DFT results

## (11-20)-oriented CuPt-ordered Ga2AsSb surface, d_slab = 10.4 Å
DFT (PBEsol) results
electron affinity (EA): 4.2 eV

## Pb4TeS2Se in Pmmm
DFT (PBEsol) results
highest Γ-point phonon frequency of the simulation cell: 194.0 cm⁻¹
arithmetic mean of the Voigt and Reuss shear moduli: 28.41 GPa
modulus of elasticity (Hill average): 71.87 GPa
ν_VRH: 0.265
polycrystalline P-wave velocity: 3.401 km s⁻¹
transverse acoustic velocity v_T in polycrystalline form: 1.923 km s⁻¹

## (001)-oriented alpha-cristobalite germanium dioxide surface, d_slab = 7.3 Å
PW91 results
electron affinity (EA): 6.2 eV

## ZrHfBa2O6 in P4/mmm
DFT (PBE) results
computed widest band gap in the vicinity of the Fermi level: 3.382 eV
computed gap between the highest occupied and lowest unoccupied levels: 3.382 eV

## Sn3SiC4 in P-43m
DFT (LDA) results
computed widest band gap in the vicinity of the Fermi level: 1.678 eV
computed gap between the highest occupied and lowest unoccupied levels: 1.678 eV

## zinc-blende ZrC in F-43m, neutral Zr interstitial, 32-atom cell
DFT (PBEsol) results
remark: doubtful: the moment doesn't fit the electron count, so bands are partly filled on this k-mesh
total spin magnetic moment of the cell: 1.762 μ_B
largest single-site spin moment (m_max): 0.230 μ_B

## CaCdF4 in C2/m
SevenNet-l3i5 (machine-learned potential) results
B_0: 88 GPa

## (100)-oriented InNiAg surface in I4mm, d_slab = 9.4 Å
PET-OMat-S (machine-learned potential) results
surface energy σ: 0.8 J/m2

## (100)-oriented ε-tricopper antimonide surface, d_slab = 4.3 Å
PW91 results
density of electronic states g(E) within roughly 0.2 eV on either side of the Fermi level: 0.170 states/eV per atom

## LiMgN in Pnma, neutral Li-on-Mg antisite, 24-atom cell
hybrid DFT (HSE06) results
computed widest band gap in the vicinity of the Fermi level: 3.422 eV
computed gap between the highest occupied and lowest unoccupied levels: 0.000 eV
observed: undoped LiMgN (alloy, Fm-3m): band gap = 3.2 eV (photoacoustic spectroscopy)

## (0001)-oriented omega-phase titanium surface, d_slab = 7.5 Å
DFT (PBE) results
surface energy σ: 2.5 J/m2
observed: Ti (P63/mmc): mean surface energy = 1.7 J/m²

## HfZr3O8 in I-42m, F substituting for O (next to 1 Hf and 1 Zr), 1 in 16
DFT (r2SCAN) results
remark: doubtful: it includes the strain energy of another functional's geometry
energy of substitution: 1.0 eV

## Zr2HfCN2 in P3m1
DFT (r2SCAN) results
density of electronic states g(E) within roughly 0.4 eV on either side of the Fermi level: 0.284 states/eV per atom

## (100)-oriented Sn2SSe surface in Pmn21, d_slab = 4.1 Å
vdW-DF results
computed band gap: 1.0 eV

## (100)-oriented Mo2Ta surface in Fmmm, d_slab = 6.3 Å
r2SCAN+SOC results
density of electronic states g(E) within roughly 0.2 eV on either side of the Fermi level: 1.184 states/eV per atom

## (100)-oriented WTiO5 surface in Pmn21, d_slab = 9.4 Å
DFT (r2SCAN) results
average distance from each atom to its closest neighbor: 1.777 Å
distance between the top and bottom atomic planes of the slab: 8.394 Å
smallest interatomic separation: 1.680 Å